| compound | symmetry | case | theory | remark | result | experimental value |
|---|---|---|---|---|---|---|
| MgO | P42/mnm | - | r²SCAN | - | density 2.722 g/cm³; mean distance to the nearest neighbour 1.948 Å; lattice constant a 5.490 Å; lattice constant c 3.262 Å; mean distance from the Mg site to its 4 nearest neighbours 1.970 Å | MgO (periclase, Fm-3m): density 3.58 g/cm³ (298 K) |
| Mn$_{2}$FeAl | P4/mmm, no. 123 | lattice parameters set to Mn$_{2}$FeGa values | HSE06 | doubtful: it relaxed to a cell whose proportions differ from the given one's by over 8% | density of states within about 0.2 eV of the Fermi level 0.309 states/eV per atom; spin polarisation near the Fermi level -10.85 %; largest spin moment on one atom 4.091 μB | - |
| ordered InSe$_{0.75}$S$_{0.25}$ | R3m, no. 160 | - | r2SCAN+D3(BJ) | - | hole mass (harmonic mean over directions) 0.260 m_e | - |
| CSiGe$_{2}$ | Pmm2, no. 25 | - | r²SCAN | - | energy of formation 0.42 eV/atom | - |
| Ru$_{2}$Pt$_{3}$ | R$\bar{3}$m, no. 166 | under biaxial strain of +2.4% in the (0001) plane | PBEsol | - | lowest optical phonon at the zone centre (negative if imaginary) 58.88 cm⁻¹ | - |
| Ag$_{2}$CaSnCl$_{6}$ | R3, no. 146 | - | PET-MAD-S 1.6 (machine-learned potential) | - | bulk modulus 34 GPa | - |
| LaZnIn$_{2}$ | P4/mmm, no. 123 | - | LDA | - | density of states within about 0.2 eV of the Fermi level 0.475 states/eV per atom; mean Fermi velocity 6.255 10⁵ m/s | - |
| LuNbSe$_{4}$ | P2/c, no. 13 | - | BEEF-vdW | - | hole mass (harmonic mean over directions) 0.305 m_e | - |
| CaZn$_{7}$O$_{8}$ | P3m1, no. 156 | under biaxial strain of +0.75% in the (10$\bar{1}$0) plane | PBE0 | - | computed smallest direct gap 3.467 eV | - |
| Y$_{2}$ZrN$_{3}$ | P$\bar{3}$m1, no. 164 | - | r²SCAN | - | energy of formation -1.98 eV/atom | - |
| AgZnVS3O | P1 | - | BLYP | doubtful | hole mass (harmonic mean over directions) 1.025 m_e | - |
| MoPd4 | I4/m | +1% biaxial strain in the (001) plane | HSE06 | - | density of states within about 0.2 eV of the Fermi level 0.622 states/eV per atom; energy relative to the unstrained cell 1.725 meV/atom; mean in-plane stress, positive in tension 1.883 GPa | - |
| Mo$_{3}$S$_{3}$Se$_{2}$Te | Cm, no. 8 | under biaxial strain of +1.5% in the (001) plane | HSE06+D3(BJ) | - | computed band gap 1.05 eV | - |
| BaTa$_{2}$O$_{6}$ | P$\bar{3}$1m, no. 162 | under biaxial strain of +1.6% in the (0001) plane | r²SCAN | - | energy relative to the unstrained cell 6.967 meV/atom; mean in-plane stress, positive in tension 4.602 GPa | - |
| α-MgCl$_{2}$ | - | - | r2SCAN+D4 | - | volume 22.3 Å³/atom | volume 21.88 Å³/atom (diffraction) |
| Bi$_{2}$Sn$_{3}$P$_{6}$ | R3m, no. 160 | - | HSE06 | - | density of states within about 0.4 eV of the Fermi level 0.206 states/eV per atom | - |
| KBr2 | C2/m | - | HSE06 | without LO-TO splitting | top optical phonon 201 cm-1 | - |
| CoAlSi | P21/m | - | PBEsol | - | volume 13.3 Å³/atom | - |
| TaRuCoMg | F$\bar{4}$3m, no. 216 | - | PET-OMat-S (machine-learned potential) | - | lowest optical phonon at the zone centre (negative if imaginary) 168.2 cm⁻¹ | - |
| As4Se3SCl4 | Cm | - | rVV10 | - | energy of formation -0.48 eV/atom | - |
| CH$_{4}$ | I$\bar{4}$3m, no. 217 | external pressure of 2 GPa | vdW-DF-C09 | without LO-TO splitting | top optical phonon 3057 cm-1 | - |
| AlBN$_{2}$ | Pm, no. 6 | under biaxial strain of +1.5% in the (100) plane | HSE06 | - | computed band gap 2.62 eV | - |
| Cs2SrF4 | I4/mmm | +1% biaxial strain in the (001) plane, other dimensions held | HSE06 | - | lowest optical phonon at the zone centre (negative if imaginary) 17.89 cm⁻¹ | - |
| InHgF3 | Pm-3m | - | HSE06 | - | computed band gap 3.41 eV | - |